Task: estimate the mBEEF result for V(K)⁰ in hexagonal BiNaK₂ [P6₃/mmc] (32-atom host supercell) (remark: doubtful).
Answer: net spin moment of the cell 0.999 μB

Task: estimate the DFT-HSE06 result for a (10-11) slab of rhombohedral Ca₄S₃ [R-3m] (d_slab = 10.2 Å).
Answer: theoretical band gap 0.00 eV

Q: What does DFT (LDA) give for monoclinic ZnNaKSe₂ [C2/c]?
A: The hole mass (harmonic mean over directions) is 0.726 m_e.

Q: What does vdW-DF-cx give for Pb substituting for In in AgCd2InS4 [I-42m] (1 in 5) (remark: doubtful: it includes the strain energy of another functional's geometry)?
A: The substitution energy is 1.37 eV.

Task: estimate the WC result for orthorhombic Ag₃Cu₃Sc₄ [Amm2].
Answer: density of states within about 0.4 eV of the Fermi level 0.687 states/eV per atom

Task: estimate the DFT-HSE06 result for a neutral As vacancy in HfZrSbAs [P-6m2] (32-atom cell).
Answer: density of states within about 0.4 eV of the Fermi level 0.394 states/eV per atom

Q: What does rMS-RPBEl give for Alᵢ⁰ in monoclinic Al₂GaAu₃ [P2₁/m] (24-atom host supercell)?
A: The density of states within about 0.4 eV of the Fermi level is 0.231 states/eV per atom.

Task: estimate the DFT-r2SCAN result for Lu(Mn) in AlB2-type manganese diboride (1 of 8 replaced).
Answer: density of states within about 0.4 eV of the Fermi level 0.218 states/eV per atom, spin polarisation near the Fermi level -7.85 %, net spin moment of the cell 2.674 μB and largest spin moment on one atom 3.307 μB

Q: What does DFT-HSE06 give for the (110) surface of RuIrO4 [I41md] (11.2 Å film)?
A: The work function is 6.17 eV.

Task: estimate the r2SCAN+rVV10 result for Pt(Pd) (9-fold site) in hexagonal Ga₆Pd₄Ca [P-6m2] (1 of 12 replaced).
Answer: density of states within about 0.4 eV of the Fermi level 0.338 states/eV per atom

Task: estimate the DFT-PBEsol result for hexagonal Ni₃Sc₂Si [P6₃/mmc].
Answer: volume 13.4 Å³ per atom

Task: estimate the DFT-PBEsol result for orthorhombic VTiO₄ [C222₁].
Answer: magnetic moment 0.16 μB per atom

Task: estimate the DFT-HSE06 result for a neutral V vacancy in V2MoCr [P4/mmm] (32-atom cell).
Answer: density of states within about 0.4 eV of the Fermi level 0.652 states/eV per atom

Q: What does DFT-r2SCAN give for monoclinic GaCo₄Y₄ [C2/m]?
A: The density of states within about 0.4 eV of the Fermi level is 0.970 states/eV per atom.

Task: estimate the DFT-r2SCAN result for rhombohedral HgMnSe₂ [R-3m].
Answer: density of states within about 0.2 eV of the Fermi level 0.114 states/eV per atom, spin polarisation near the Fermi level 92.97 % and largest spin moment on one atom 3.382 μB

Task: estimate the DFT-PBEsol result for Pt substituting for Nb in Sr2AlNbO6 [Fm-3m] (1 in 4).
Answer: substitution energy 9.33 eV

Q: What does SOGGA give for a (101) slab of tetragonal Fe₂BaSi₂ [I4/mmm] (d_slab = 15.2 Å) (remark: doubtful)?
A: The work function is 3.55 eV.

Task: estimate the r2SCAN+SOC result for a neutral Sn interstitial in Sn3Ge4 [P-1] (28-atom cell, Ge-rich) (remark: doubtful: it includes the strain energy of another functional's geometry).
Answer: formation energy 2.78 eV

Q: What does HISS give for a (101) slab of tetragonal Ti₃Sb [I4/mcm] (d_slab = 7.0 Å)?
A: The theoretical band gap is 0.00 eV.
As measured, bulk Ti3Sb (Pm-3n) has a band gap of 0 eV (a metal, no gap).

Q: What does MACE-MPA-0 (machine-learned potential) give for tetragonal Ni₄Pt₄Mg [I4/mmm]?
A: The bulk modulus is 186 GPa.

Q: What does DFT-r2SCAN give for a (100) slab of tetragonal Pt₂CoZr [I4/mmm] (d_slab = 7.8 Å)?
A: The work function is 4.30 eV.

Q: What does rVV10 give for V(Se)⁰ (4-fold site) in monoclinic GaInSe₃ [C2/m] (30-atom cell, μi = μi(pure element))?
A: The formation energy is 1.57 eV.

Task: estimate the DFT-HSE06 result for N(O) in fluorite plutonium(IV) oxide (1 of 16 replaced) (remark: doubtful: it includes the strain energy of another functional's geometry).
Answer: substitution energy -0.68 eV

Q: What does DFT-HSE06 give for a (100) slab of monoclinic HfCs₂Cl₄Br₂ [C2/m] (d_slab = 12.7 Å)?
A: The ionization energy is 6.95 eV.

Task: estimate the HSEsol result for Sb(Mo) in trigonal VMoSe₂Te₂ [P3m1] (1 of 4 replaced).
Answer: net spin moment of the cell 6.999 μB and largest spin moment on one atom 1.382 μB

Q: What does DFT-PBEsol give for a (100) slab of orthorhombic Au₂InSb [Pmmn] (d_slab = 4.4 Å)?
A: The surface energy is 0.71 J/m².

Task: estimate the PET-OMAD-S (machine-learned potential) result for V(Ca)⁰ (6-fold site) in triclinic Zn₂Ca₂As₃ [P-1] (28-atom cell, μi = μi(pure element)).
Answer: formation energy 3.54 eV

Task: estimate the GAM result for V(Se)⁰ (next to 2 Sn and 1 Ti) in a sheet of SnTiS₃Se (36-atom host supercell) (remark: doubtful).
Answer: ionization energy 5.57 eV

Task: estimate the DFT-HSE06 result for a neutral N-on-C antisite (next to 6 Hf) in Hf3TiC2N2 [P4/mmm] (32-atom cell, from the pure elements) (remark: doubtful: it includes the strain energy of another functional's geometry).
Answer: formation energy -1.52 eV

Task: estimate the rigid-ion Morse (force field) result for BaSrTi2O6 [Fm-3m].
Answer: volume 12.5 Å³ per atom

Task: estimate the SG4 result for Ta3W3Mo [Cm].
Answer: density of states within about 0.4 eV of the Fermi level 0.644 states/eV per atom

Task: estimate the DFT (LDA) result for V(Ir)⁰ (next to 8 Co and 4 Ni) in tetragonal NiCo₄RhIr₂ [P4/mmm] (32-atom cell, μi = μi(pure element)) (remark: doubtful: it includes the strain energy of another functional's geometry).
Answer: formation energy 3.12 eV